{"compound": "Zr4AuCu", "space_group": "I422", "method": "MACE-MPA-0 (machine-learned potential)", "volume [Å³/atom]": 21}
{"compound": "Cs6Au4BrCl", "space_group": "I4/mmm, No. 139", "method": "DFT (LDA)", "calculated band-gap energy [eV]": 1.6}
{"compound": "zirconium molybdenum nitride (ZrMoN)", "space_group": "P4/nmm, No. 129", "system": "uniaxial strain ε = -0.5% along [110]", "method": "TM", "average DOS within approximately ±0.2 eV of the Fermi level [states/eV per atom]": 0.426}
{"compound": "KRbMg3GeP4", "space_group": "P2, No. 3", "system": "uniaxial ε_[001] = +2.4%, ε⊥ = 0", "method": "DFT-HSE06", "remark": "without LO-TO splitting", "highest Γ-point phonon frequency [cm⁻¹]": 378}
{"compound": "chalcopyrite BeSiN2", "space_group": "I-42d", "system": "-1.5% biaxial strain in the (100) plane", "method": "PBEsol on HSE06 bands + SOC", "300 K electron mobility, perpendicular to the plane of strain [cm² V⁻¹ s⁻¹]": 1772, "directionally averaged hole mobility at 300 K [cm² V⁻¹ s⁻¹]": 114.8, "hole mobility at 300 K averaged over directions in the strained plane [cm² V⁻¹ s⁻¹]": 126.8, "out-of-plane hole mobility at 300 K (normal to the strain plane) [cm² V⁻¹ s⁻¹]": 90.88}
{"compound": "kesterite Cu2ZnSnSe4", "space_group": "I-4", "system": "-3% uniaxial strain along [001]", "method": "DFT-HSE06", "calculated minimum vertical band gap [eV]": 0.734, "experimental value": "unstrained Cu2ZnSnSe4 (kesterite, I-4): band gap = 1.05 eV (direct, at zone centre, diffuse reflectance and transmission)"}
{"compound": "Zr2TiS3H3I3", "space_group": "Cm, No. 8", "method": "MACE-MPA-0+D3(BJ) (machine-learned potential)", "B0 [GPa]": 45}
{"compound": "intermetallic MgScCu4", "space_group": "F-43m, No. 216", "method": "DFT-HSE06", "average DOS within approximately ±0.2 eV of the Fermi level [states/eV per atom]": 0.421, "Hill shear modulus [GPa]": 53.53, "E_VRH [GPa]": 135.6, "C11 [GPa]": 154.1, "C12 [GPa]": 67.88, "C44 [GPa]": 61.89}
{"compound": "magnesium thallium tin sulfide (MgTl2SnS4)", "space_group": "I-42m, No. 121", "method": "rev-vdW-DF2", "harmonic average of the effective mass of holes over crystal directions [m0]": 0.564}
{"compound": "intermetallic MgTaCo2", "space_group": "P4/mmm, No. 123", "method": "r2SCAN+SOC", "total magnetic moment per atom [μB per atom]": 0.3}
{"compound": "intermetallic Ta3Pd2Zn", "space_group": "P4mm, No. 99", "system": "with the lattice vectors of Zr3Pd2Zn", "method": "DFT (LDA)", "average DOS within approximately ±0.2 eV of the Fermi level [states/eV per atom]": 0.820}
{"compound": "intermetallic Sc3Ir2In", "space_group": "P4/mmm, No. 123", "method": "DFT-HSE06", "B0 [GPa]": 120}
{"compound": "barium tantalum niobium oxide (Ba3TaNbO8)", "space_group": "R3m, No. 160", "method": "HISS", "remark": "doubtful: it includes the strain energy of another functional's geometry", "ΔH_mix relative to Ba3Nb2O8 (R-3m) and Ba3Ta2O8 (R-3m) [meV atom⁻¹]": 0.049}
{"compound": "lithium magnesium gold selenide (LiMgAuSe2)", "space_group": "Pccm, No. 49", "method": "SevenNet-l3i5 (machine-learned potential)", "remark": "without LO-TO splitting", "highest Γ-point phonon frequency [cm⁻¹]": 314}
{"compound": "Zn3Al3Sb2AsSe3", "space_group": "Cm", "method": "DFT (LDA)", "harmonic average of the effective mass of holes over crystal directions [m0]": 0.203, "ΔH_mix relative to ZnAlAsSe (R3m) and ZnAlSbSe (R3m) [meV atom⁻¹]": 1.042}
{"compound": "intermetallic BaSr2Mg", "space_group": "P4/mmm, No. 123", "method": "MACE-MPA-0 (machine-learned potential)", "B0 [GPa]": 14}
{"compound": "molybdenum nitride (MoN2)", "space_group": "P63/mmc, No. 194", "system": "uniaxial ε_[11-20] = +2.4%, ε⊥ = 0", "method": "DD-RSH-CAM", "calculated minimum vertical band gap [eV]": 1.322}
{"compound": "potassium barium oxide (K2BaO2)", "space_group": "P-3m1, No. 164", "method": "MACE-MPA-0 (machine-learned potential)", "C44 [GPa]": 18.17, "isotropic Poisson ratio (VRH)": 0.268, "polycrystalline longitudinal sound velocity [km s⁻¹]": 3.719, "transverse elastic wave velocity in the polycrystal [km s⁻¹]": 2.095, "Debye temperature (elastic) [K]": 244.2}
{"compound": "intermetallic AgCuSn2", "space_group": "P4/mmm, No. 123", "method": "DFT-PBEsol", "average DOS within approximately ±0.2 eV of the Fermi level [states/eV per atom]": 0.351, "average band velocity magnitude at EF [10⁵ m/s]": 9.591, "C11 [GPa]": 93.98, "C12 [GPa]": 74.52, "C13 [GPa]": 69.76, "C33 [GPa]": 110.0}
{"compound": "ZnIn2S2TeSe", "space_group": "P1, No. 1", "method": "rSCAN", "calculated band-gap energy [eV]": 1.4}
{"compound": "iron boride (Fe2B)", "space_group": "C2/m, No. 12", "method": "DFT-HSE06", "average DOS within approximately ±0.2 eV of the Fermi level [states/eV per atom]": 0.300, "electron spin polarization in an energy window around EF [%]": 1.97, "max. atomic spin moment ms [μ_B]": 2.968, "experimental value": "Fe2B (tetragonal CuAl2-type, I4/mcm): ordered moment = 1.9 μB (for Fe)"}
{"compound": "intermetallic HfAg2", "space_group": "P4/nmm, No. 129", "method": "DFT-r2SCAN", "C44 [GPa]": 62.72, "isotropic Poisson ratio (VRH)": 0.339, "polycrystalline longitudinal sound velocity [km s⁻¹]": 3.764, "transverse elastic wave velocity in the polycrystal [km s⁻¹]": 1.857, "Debye temperature (elastic) [K]": 233.1}
{"compound": "SrZnSi2N4", "space_group": "I-4, No. 82", "method": "DFT-r2SCAN", "volume [Å³/atom]": 12}
{"compound": "TaMoZn4", "space_group": "F-43m", "method": "DFT-r2SCAN", "mass density [g cm⁻³]": 10.59, "average nearest-neighbor distance [Å]": 2.599, "cell parameter a [Å]": 6.963, "average distance from the Ta site to its 16 nearest neighbors [Å]": 2.920}